Simulation summary

Within PBE, half-Heusler LuNiBi [F-43m] is found to have a volume per atom of 22.0 Å3/atom.
Within PET-OMat-S (machine-learned potential), Fe1 Mn5 Sn2 [Amm2] (+1% uniaxial strain along [010]) is found to have a volume per atom of 13.1 Å3/atom.
Within MACE-MPA-0+D3(BJ) (machine-learned potential), O6 Sr2 Ti1 Zr1 [P4mm] is found to have a volume per atom of 13.4 Å3/atom.
Within PBE, Mg4 O7 Zn3 [R-3m] is found to have a volume per atom of 9.9 Å3/atom.
γ-Si3N4 [Fd-3m] (+1.5% biaxial strain in the (001) plane) was studied in LDA, where its volume per atom equals 8.2 Å3/atom. When unstrained Si3N4 (P63/m) is measured, the volume is 10.40 Å³/atom (295 K, diffraction).
Mo1 O12 W3 [Pmmm] (-1% uniaxial strain along [100]) was studied in CHGNet 0.3.0 (machine-learned potential), where its volume per atom equals 14.3 Å3/atom.
Within PBE, Ca1 Mn2 Sb2 [P-3m1] (at 2 GPa) is found to have a volume per atom of 24.6 Å3/atom.
Within PET-MAD-S 1.6 (machine-learned potential), Pb1 S1 Se1 Zn1 [P3m1] is found to have a volume per atom of 27.4 Å3/atom.
L12 NbZn3 was studied in MACE-MPA-0 (machine-learned potential), where its volume per atom equals 15.3 Å3/atom. In the lab, NbZn3 (Pm-3m) shows a volume of 15.22 Å³/atom (diffraction).
Within PBEsol, Nb1 W7 [Cmmm] is found to have a volume per atom of 15.9 Å3/atom.
NaZrS2 [R3m] was studied in PBE, where its volume per atom equals 20.3 Å3/atom.
Within SevenNet-l3i5 (machine-learned potential), Ge2 Ir1 Pd2 Ru1 [P-6m2] is found to have a volume per atom of 14.8 Å3/atom.